First-principles data

formula  symmetry  system  functional  remark  result  experiment
La<sub>4</sub>SnTe<sub>3</sub>  #221  -  r2SCAN+rVV10  -  incompressibility 58 GPa  -
Rh3CuZn4  I4/mmm  -  r2SCAN  -  magnetization M 0.0 μB per atom  -
Zr<sub>3</sub>Mo<sub>8</sub>SiO<sub>32</sub>  #5  -  r2SCANh  -  magnetization M 0.0 μB per atom  -
Mg<sub>2</sub>InPN<sub>4</sub>  #7  -  HSE06  -  calculated band gap E<sub>g</sub> 3.5 eV  -
AgBe4Cd3Sn8P16  I-4  -  r2SCAN  -  magnetization M 0.0 μB per atom  -
SnGe<sub>4</sub>Te<sub>4</sub>Se  #160  Li-on-Sn substitution (Li<sub>Sn</sub>)  a hydrogen-like model (on r2SCAN's band mass)  a hydrogen-like estimate  acceptor energy level E<sub>A</sub> measured from the top of the valence band 0.00 eV; deepest defect level measured from the nearest band edge 0.00 eV  -
(1 1 0) LuScRh<sub>2</sub> surface  #225  -  r2SCAN  -  E<sub>vac</sub> − E<sub>F</sub> 3.9 eV  -
RbNd<sub>2</sub>CuS<sub>4</sub>  #63  -  r2SCAN+rVV10  -  formation energy per atom -1.9 eV atom⁻¹  -
ZrTiCu  #107  -  r2SCAN  -  shear modulus G 53 GPa; Young's modulus (Y) 138 GPa  -
Pb3TiO5  P21/m  neutral O vacancy  r2SCAN  -  ΔM<sub>tot</sub> per vacancy 0.00 μB  -
LuRh<sub>3</sub>B<sub>2</sub>  #191  -  r2SCAN  -  ρ<sub>calc</sub> 10.88 g/cm³; energy above the lowest-energy combination of other phases 2 meV per atom; cohesive energy E<sub>c</sub> 6.27 eV atom⁻¹; D(E<sub>F</sub>) 0.35 per eV per atom  -
(1 0 0) MgHf<sub>3</sub>N<sub>4</sub> surface  #65  -  r2SCAN  -  surface energy γ 1.5 J/m²  -
Zn<sub>2</sub>FeCr<sub>3</sub>O<sub>8</sub>  #166  -  r2SCAN+U  -  ρ<sub>calc</sub> 5.35 g/cm³; energy above the lowest-energy combination of other phases 1 meV per atom  -
wurtz-stannite Li<sub>2</sub>CdGeO<sub>4</sub>  -  -  HSE06  -  magnetization M 0.0 μB per atom  -
Nb<sub>3</sub>B<sub>3</sub>C  #63  -  r2SCAN  -  volume 10 A^3/atom  volume 10.47 Å³/atom (diffraction)
Ba3La8PdF32  P1  -  PBE0  -  volume 15 A^3/atom  -